r2SCAN+D3(BJ) run on hexagonal argon (space group P6₃/mmc), under 8 GPa finished: mean atomic volume = 23.0 Å³ per atom
r2SCAN+rVV10 run on tetragonal NiPd₅Si₃ (space group I-4m2) finished: mean atomic volume = 14.7 Å³ per atom
LDA run on B20 GeRu, +1.5% strain applied along the [001] axis finished: mean atomic volume = 14.0 Å³ per atom
r2SCAN run on monoclinic barium nitride (space group C2/m) finished: mean atomic volume = 28.8 Å³ per atom
MEAM (force field) run on Pt2Mo-type VNi2 (space group Immm), +3.6% biaxial strain in the (001) plane (remark: doubtful: it relaxed to a cell whose proportions differ from the given one's by over 8%) finished: mean atomic volume = 12.7 Å³ per atom [expt.: unstrained VNi2 (Immm): volume = 11.57 Å³/atom (diffraction)]
r2SCAN+D3(BJ) run on hexagonal S₄Te₄V₃W (space group P-6m2) finished: mean atomic volume = 21.2 Å³ per atom
PET-OMat-S (machine-learned potential) run on tetragonal Ru₂TaZr (space group P4/mmm), +1.2% strain applied along the [100] axis finished: mean atomic volume = 16.7 Å³ per atom
GFN1-xTB (tight binding) run on Cu7Cd (space group Fm-3m), -0.75% uniaxial strain along [001] finished: mean atomic volume = 14.5 Å³ per atom
optPBE-vdW run on tetragonal sulfur (space group I4/mmm), under 1 GPa finished: mean atomic volume = 22.5 Å³ per atom [expt.: S (Fddd) at ambient pressure: volume = 26.15 Å³/atom (293 K, diffraction)]
r2SCAN run on trigonal CoPt₂Si₃Ti₃ (space group P3m1), (0001) biaxial strain, ε = +2% finished: mean atomic volume = 16.6 Å³ per atom
BEEF-vdW run on AuPdSn4 (space group I-4m2) finished: mean atomic volume = 24.8 Å³ per atom
SevenNet-0 (machine-learned potential) run on triclinic Cd₃MgS₃Se₂Zn (space group P1), ordered P1 structure with 45% unlike-atom pairs finished: mean atomic volume = 25.7 Å³ per atom
PBEsol run on tetragonal Fe₅Ga₂Si (space group I4/mmm) finished: mean atomic volume = 10.9 Å³ per atom
PBEsol run on CaSnBi2O8 (space group Cmmm) finished: mean atomic volume = 13.7 Å³ per atom
r2SCAN run on LiIn3P2Te2 (space group P-4m2) finished: mean atomic volume = 29.1 Å³ per atom
PBEsol run on cubic MnNi₂Sb (space group Pm-3m), (001) biaxial strain, ε = -1.2% finished: mean atomic volume = 13.7 Å³ per atom [expt.: unstrained MnNi2Sb (Fm-3m): volume = 13.50 Å³/atom (diffraction)]